In₂GaScO₆ (P1) by LDA => calculated E_g 1.9 eV
TaCrMo₄C₄ (P2/m) by BLYP => net spin moment 0.1 Bohr magnetons per atom
LiMgInO3 (Imm2), (010) surface, 4.3 Å film by r²SCAN => CBM depth below vacuum 3.0 eV
ScTi₂Sb (Cmcm), (010) facet, t_film = 9.8 Å by PBEsol => specific surface energy 1.1 J m-2
CsTiSeS₂ (P1̄), (110) facet, t_film = 3.4 Å by HSEsol (remark: doubtful: the k-mesh, or the interpolation on it, may be too coarse) => calculated E_g 0.5 eV
Co₂Pt (Pnma), (100) facet, t_film = 5.1 Å by HSE03 (remark: doubtful: the cells may be in different spin or electronic states, so their differences needn't come from the stated change) => E_vac − E_F 4.5 eV
Ba₃SrPd₂Au (R3m) by r²SCAN => D(E) averaged from about 0.4 eV below to about 0.4 eV above E_F 0.584 states/eV per atom, Sr₄Pd₂Au–Ba₄Pd₂Au mixing energy (R3̄m endmembers as reference) 12.38 meV/atom
TiAu3Zn2 (P4/mmm), Mg substituting for Zn, 1 in 8 by HSE06 (remark: doubtful) => total magnetic moment per cell 4.596 μ_B
SnAs (P6₃/mmc), (101̄0) facet, t_film = 10.3 Å by HISS (remark: doubtful: it includes the strain energy of another functional's geometry) => specific surface energy 0.6 J m-2
MgPt₃O₈ (R3̄m), neutral copper interstitial, 48-atom supercell by optPBE-vdW (remark: doubtful) => total magnetic moment per cell 0.075 μ_B, largest single-site spin moment (m_max) 0.004 μ_B
HfTiGe (P6̄2m) by r²SCAN => V/N 18 Å3/atom
beta-Mn₃Al₉Si by AM05 (remark: doubtful: the moment doesn't fit the electron count, so bands are partly filled on this k-mesh) => calculated energy gap between occupied and unoccupied states 0.000 eV
Cu2Pd3O8 (Imm2) by r²SCAN (remark: doubtful: the cell and its end members may not have kept one structure) => Cu₅O₈–Pd₅O₈ mixing energy (F4̄3m endmembers as reference) -35.88 meV/atom
V₂NiCu (P4/mmm), neutral vanadium antisite on the nickel site, 36-atom supercell by PBEsol => D(E) averaged from about 0.4 eV below to about 0.4 eV above E_F 1.083 states/eV per atom
WAlO₄ (C2/m), magnesium dopant on a tungsten site, 16.7% Mg doping by PBEsol => calculated largest energy gap near the Fermi level 1.254 eV, calculated energy gap between occupied and unoccupied states 1.254 eV
NbW₃ (Fm3̄m), (110) facet, t_film = 6.7 Å by PBEsol+DMFT => maximum dynamically screened moment of a d shell in the paramagnetic state 0.154 μ_B, largest instantaneous d-electron local moment 1.738 μ_B, mass enhancement m*/m 1.033
In₂HfSiO₇ (Cm) by LDA (remark: doubtful) => harmonic average of the effective mass of holes over crystal directions 2.929 mₑ
InAl₃P₃As (Pmm2) by HSE06 => calculated largest energy gap near the Fermi level 2.053 eV, calculated energy gap between occupied and unoccupied states 2.053 eV
DyCo₂Ge₂ (I4/mmm) by PBEsol => a 3.909 Å, cell parameter along the c axis 9.983 Å, ρ 9.266 g/cm3, average distance from each atom to its closest neighbor 2.452 Å, min. internuclear distance 2.304 Å; vs observed: a = 3.97, c = 10.08 Å (powder X-ray diffraction)
Mg₅ZnGa₂ (P6₃/mmc), gold dopant on a magnesium site (4-fold site), 1 out of 30 by rMS-RPBEl (remark: doubtful: it includes the strain energy of another functional's geometry) => substitution energy -0.9 eV
YSc₂Pd₄Zn (R3̄m) by PET-OMAD-S (machine-learned potential) => G_VRH 25.15 GPa, isotropic Young's modulus in the Voigt–Reuss–Hill (VRH) scheme 69.40 GPa, elastic stiffness c11 164.4 GPa, elastic stiffness c12 85.53 GPa, elastic stiffness c13 75.89 GPa, elastic stiffness c33 100.3 GPa
Cd₂SSe (P4̄m2), bromine dopant on a selenium site, 1 out of 8 by r2SCAN+D3(BJ) => calculated largest energy gap near the Fermi level 1.221 eV, calculated energy gap between occupied and unoccupied states 0.000 eV
VCl₂I (Cmcm) by LDA => V/N 25 Å3/atom
Ni₂Cu₇ (P6̄2m) by PBEsol => D(E) averaged from about 0.4 eV below to about 0.4 eV above E_F 0.677 states/eV per atom, G_VRH 48.97 GPa, isotropic Young's modulus in the Voigt–Reuss–Hill (VRH) scheme 134.6 GPa, elastic stiffness c11 283.3 GPa, elastic stiffness c12 143.2 GPa, elastic stiffness c13 111.9 GPa
WFeCo2 (P4/mmm), Mo substituting for W, 1 in 8 by optB88-vdW => D(E) averaged from about 0.4 eV below to about 0.4 eV above E_F 0.974 states/eV per atom
Na4CdHgSn2Se8 (P-42m) by PET-OMAD-S (machine-learned potential) => bulk modulus B_0 28 GPa
GaAl₃As₃Sb (P3m1), (112̄0) facet, t_film = 10.2 Å by HSE06 => ionization energy 5.4 eV
Ir₂Rh₉Pt (P4/mmm), neutral rhodium vacancy (site 4 of 4), 48-atom supercell by HSE06 => D(E) averaged from about 0.4 eV below to about 0.4 eV above E_F 0.883 states/eV per atom
CaGe₂O₅ (P1̄), carbon dopant on a germanium site (site 3 of 3), 1 out of 8 by HSE06 => a 5.474 Å, lattice parameter b 5.390 Å, cell parameter along the c axis 6.752 Å, average bond length at the dopant site (4 nearest neighbors) 1.416 Å, lattice volume change on a per-atom basis -3.191 %
Sr₃Fe₂SnO₉ (P3̄m1) by HSE06 => heat of formation -2.1 eV atom⁻¹
Mo₂C (Pnnm), (010) facet, t_film = 13.0 Å by BEEF-vdW => E_vac − E_F 4.0 eV; vs observed: Mo2C (phase not stated): work function 4.74 eV
As₂Te₃ (P1̄), phosphorus dopant on a tellurium site (6-fold site), 1 out of 21 by MACE-MPA-0+D3(BJ) (machine-learned potential) => substitution energy 1.0 eV